Simulation summary

Y15TmO24 [C2] / DFT-r2SCAN / B0 150 GPa
Zn2Cd2Te3Se [C2] / r2SCAN's bands fitted to HSE06's (with spin-orbit coupling) / HSE06+SOC band gap of the bands used 1.54 eV
Ga4HgSb4Te [R3m], temperature: 300 / DFT-HSE06 / proportion of heat-carrying phonon scattering due to 4-phonon interactions at room temperature (Peierls-Boltzmann equation, HSE06 hybrid functional) 21.6 % / Λ50 at room temperature (phonon BTE, HSE06) 37.2 nm
ThSiO4 [I41/amd] / DFT-HSE06 / calculated direct gap Eg^dir 7.03 eV
Bi2ZnK4 [C2221] / r2SCAN+rVV10 / cell volume per atom 39.8 Å³ per atom; vs lab value: volume 40.82 Å³/atom (293 K, diffraction)
Sc2BC2 [I4/mmm] / r2SCAN+rVV10 / B0 150 GPa
Zn4Pt2Y (211) surface [I4/mmm] / DFT-r2SCAN / γ_surf 1.17 J m⁻²
ZnGdAsO [P4/nmm] / DFT-r2SCAN / calculated energy band gap 1.36 eV
Al3ZnMg2 [R-3m] / DFT-r2SCAN / cell volume per atom 17.9 Å³ per atom
Te4O9 [R-3] / r2SCAN+rVV10 / density ρ 5.99 g cm⁻³ / decomposition energy (negative if stable) -5 meV atom⁻¹ / E_coh 3.83 eV atom⁻¹; vs lab value: density 5.9 g/cm³ (single crystal)
CuNb2Si2 [C2/m] / r2SCAN+rVV10 / G-modulus 103 GPa / Young's modulus (Y) 264 GPa
K2GeP2 [Ibam] / AMSET without the carriers' screening of phonons (r2SCAN's bands fitted to HSE06's, with spin-orbit coupling) / relative contribution of polar optical phonons to hole scattering in the pure crystal at 900 K 94 % / p-type power factor anisotropy at 900 K (AMSET, best-axis peak over worst-axis value at the same doping) 19.2 / maximum p-type power factor along the best axis at 900 K from AMSET 8.8 μW/(cm K²) / AMSET-predicted p-type electrical conductivity at a carrier density of 10¹⁹ cm⁻³ and T = 900 K 2 S/cm / hole drift mobility μ computed using AMSET at a carrier density of 10¹⁹ cm⁻³ and 900 K 1 cm²/Vs
CrHfSi [Pnma], wavelength: 555, thickness: 200 / DFT-PBEsol / yellowness (b*) 7 / chroma C* 8 / solar absorptance of a flat surface 43 % / luminous transmittance in daylight (200 nm film) 0.00 % / width of the photon-energy interval showing hyperbolic behaviour 0.00 eV / variation of reflectance R with polarisation at 555 nm 4 points
BiBO3 [P21/c] / r2SCANh / high-frequency dielectric constant ε∞ 4.00 / minimum optical phonon frequency at q = 0 58 1/cm / frequency of the highest optical mode at the Γ point (LO–TO splitting included) 1376 1/cm
ZrHfSeS5 [Pm], temperature: 300, mass of: Zr, mass: 178.5 / Boltzmann equation in r2SCAN+D4, with Zr's mass set to 178.5 / average lattice thermal conductivity at room temperature (BTE, r2SCAN) with the atomic mass of one element changed 9.41 W/(m·K) / lattice thermal conductivity along the most conductive direction at room temperature (BTE, r2SCAN, atomic mass of one element changed) 18.37 W/(m·K) / lattice thermal conductivity along the least conductive direction at room temperature (BTE, r2SCAN, one element's atomic mass modified) 1.16 W/(m·K) / κL,max/κL,min at room temperature (r²SCAN, BTE, mass of one element modified) 15.80 / r2SCAN BTE isotope-pure κph at room temperature, averaged over directions, with one element assigned a different mass 9.57 W/(m·K) / average phonon linewidth-to-frequency ratio at room temperature from the r2SCAN Boltzmann transport equation with the mass of one element modified 1.32 %
CuSn2Sb3 [Cc] / r2SCAN, harmonic / upper limit of the r2SCAN phonon spectrum 207 1/cm / lowest phonon frequency at cell-doubling wave vectors from r2SCAN (negative values denote imaginary modes) 30 1/cm / edge wavenumber ratio ν_high/ν_low for the first gap in the r2SCAN lattice vibration spectrum (1 in the absence of a gap) 1 / RMS displacement of Sn along one axis at 0 K (r2SCAN) 0.0411 Å / Sn phonon band center from r2SCAN 120 1/cm / average force constant of the Sn atoms from the r2SCAN meta-GGA 124 N/m
ZnCdMg2S4 [Pmn21] / DFT-r2SCAN / magnetization M 0.00 μ_B/atom
HfNb3C4 [C2/m] / DFT-r2SCAN / intrinsic resistivity at 300 K 28.3 micro-ohm cm
Na2[B(OH)4]Cl [P4/nmm] / r2SCAN+rVV10 / heat of formation -1.74 eV atom⁻¹
HfNaCsTe3 [Cmcm] / DFT-r2SCAN / heat of formation -1.04 eV atom⁻¹
Au4Ca3 (14-50) surface [R-3] / r2SCAN+rVV10 / γ_surf 0.90 J m⁻²
rhombohedral lanthanum gallium oxide [R-3c] / r2SCAN, of the electrons alone, at long wavelengths / birefringence 0.055 / real part of the refractive index 2.155
CdAg2GeS4 [Pmn21] / r2SCAN+rVV10 / B0 62 GPa
lanthanum monotelluride [P63/mmc] / r2SCAN+rVV10 / B0 57 GPa; vs lab value: LaTe (Fm-3m): bulk modulus 55 GPa
Ag11Sr3 [Immm] / DFT-r2SCAN / majority-minus-minority spin polarisation of the current 0.00 % / ωp,min over all directions 4.59 eV / plasma frequency maximized over polarization directions 5.22 eV / bulk resistivity times mean free path, ρ0λ 17.8 10⁻¹⁶ Ω m² / resistivity × electron MFP, best axis 15.5 10⁻¹⁶ Ω m² / ρ0λ along the worst transport axis 19.5 10⁻¹⁶ Ω m²
monoclinic lutetium oxide fluoride / DFT-HSE06 / calculated direct gap Eg^dir 6.60 eV
V5SiC2 [Immm] / DFT-r2SCAN / heat of formation -0.53 eV atom⁻¹
SnZn3Cs2P4 [Cm] / Boltzmann equation in r2SCAN+rVV10 / relative coherence contribution to the lattice thermal conductivity at room temperature (BTE, r2SCAN) 6.00 % / lattice thermal conductivity anisotropy κ_max/κ_min at room temperature (dispersion-corrected r2SCAN) 2.42 / minimum over directions of the lattice thermal conductivity (LTC) at room temperature using r²SCAN with a dispersion correction 1.16 W/(m·K) / mean relative phonon linewidth at room temperature (dispersion-corrected r2SCAN) 2.4 % / lattice thermal conductivity (κxx + κyy + κzz)/3 at room temperature (r2SCAN, BTE) 2.01 W/(m·K)
MnNiAg2O4 [P2/c] / r2SCAN+U / heat of formation -1.17 eV atom⁻¹
V6Ca10O25 [P-6] / DFT-HSE06 / calculated energy band gap 3.78 eV
Th2CN (10-14) surface [R-3m] / DFT-r2SCAN / γ_surf 0.98 J m⁻²
InMg2PN4 [Pmn21] / DFT-HSE06 / lattice thermal conductivity along the a axis at room temperature from the Boltzmann transport equation with HSE06 34.78 W/(m·K) / lattice thermal conductivity along the b axis at room temperature from the Boltzmann transport equation with HSE06 25.75 W/(m·K) / c-axis κl at room temperature obtained by solving the BTE at the HSE06 level 34.30 W/(m·K) / Λ50 at room temperature (phonon BTE, HSE06) 366.7 nm / directionally averaged lattice thermal conductivity κL of the isotopically pure crystal at room temperature from the HSE06 phonon BTE 32.21 W/(m·K) / proportion of heat-carrying phonon scattering due to 4-phonon interactions at room temperature (Peierls-Boltzmann equation, HSE06 hybrid functional) 2.2 %